First-principles data

compound; space group; theory; result; experiment
H1 O1 Sc6; P-31c; r²SCAN; enthalpy of formation -0.90 eV/atom; -
Ba6 F34 Mg11; P-1; r²SCAN; average volume per atom 13.2 Å³ per atom; volume 13.25 Å³/atom (diffraction)